First-principles data

SnCu2SbBi2 in Cm by PBEsol (remark: without LO-TO splitting) => ω_max(Γ) 166 cm-1
Mn2FeIr2CoGa2 in P-4m2 by MACE-MPA-0 (machine-learned potential) (remark: without LO-TO splitting) => ω_max(Γ) 244 cm-1
La5SbBi4 in I4/m by MACE-MPA-0 (machine-learned potential) (remark: without LO-TO splitting) => ω_max(Γ) 115 cm-1
SrRhO3 in P63/mmc by HSE06 (remark: without LO-TO splitting) => ω_max(Γ) 684 cm-1
Ni2Co3Pd2 in C2/m by EAM (force field) (remark: without LO-TO splitting) => ω_max(Γ) 261 cm-1
SnSe, sheet, +3% biaxial strain in its plane by LDA (remark: without LO-TO splitting) => ω_max(Γ) 208 cm-1
WRh3 in I4/mmm by PET-MAD-S 1.6 (machine-learned potential) (remark: without LO-TO splitting) => ω_max(Γ) 221 cm-1
Sc2MnFeIr2Al2 in P-4m2 by PET-OMat-S (machine-learned potential) (remark: without LO-TO splitting) => ω_max(Γ) 318 cm-1
AgZn5 in F-43m by HSE12s (remark: without LO-TO splitting) => ω_max(Γ) 303 cm-1
Cu2NiSn in P4/mmm, -1.5% uniaxial strain along [110] by r²SCAN (remark: without LO-TO splitting) => ω_max(Γ) 234 cm-1
TaCu2In in P4/mmm by PET-OMat-S (machine-learned potential) (remark: without LO-TO splitting) => ω_max(Γ) 186 cm-1
FeCo4Ni2Pd in Pm by SevenNet-0 (machine-learned potential) (remark: without LO-TO splitting) => ω_max(Γ) 310 cm-1
Y2Mg3Si2 in C2/m by PBEsol (remark: without LO-TO splitting) => ω_max(Γ) 389 cm-1
La3Si2 in P4/mbm, in the Pu3Si2 lattice by PET-OMat-S (machine-learned potential) (remark: without LO-TO splitting) => ω_max(Γ) 438 cm-1
PdPbBr6 in R-3m by LDA (remark: without LO-TO splitting) => ω_max(Γ) 250 cm-1
ZrNb2WC4 in R3m by PBEsol (remark: without LO-TO splitting) => ω_max(Γ) 663 cm-1
Gd2Mn2O7 in C2/m by CHGNet 0.3.0 (machine-learned potential) (remark: doubtful: it relaxed to a cell whose proportions differ from the given one's by over 8%; without LO-TO splitting) => ω_max(Γ) 621 cm-1
IrCuS4 in Cmmm by SevenNet-l3i5 (machine-learned potential) (remark: without LO-TO splitting) => ω_max(Γ) 471 cm-1
Ba5LiZn4 in P4/mmm by PET-MAD-S 1.6 (machine-learned potential) (remark: without LO-TO splitting) => ω_max(Γ) 214 cm-1
BaAlGeH in P3m1, +0.5% [0001] uniaxial strain by PBEsol (remark: without LO-TO splitting) => ω_max(Γ) 1245 cm-1 [measured: unstrained BaAlGeH (P3m1): highest zone-centre phonon 1250 cm⁻¹ (powder, infrared and inelastic neutron scattering)]
CsNa2VSe4 in I-42m by PET-OMat-S+D3(BJ) (machine-learned potential) (remark: without LO-TO splitting) => ω_max(Γ) 364 cm-1
NaLiLuSbS4 in P2/m by PET-OMAD-S (machine-learned potential) (remark: without LO-TO splitting) => ω_max(Γ) 273 cm-1
AgBiTe2 in R3m by optPBE-vdW (remark: without LO-TO splitting) => ω_max(Γ) 142 cm-1
La5YAs6 in C2/m by SevenNet-0 (machine-learned potential) (remark: without LO-TO splitting) => ω_max(Γ) 158 cm-1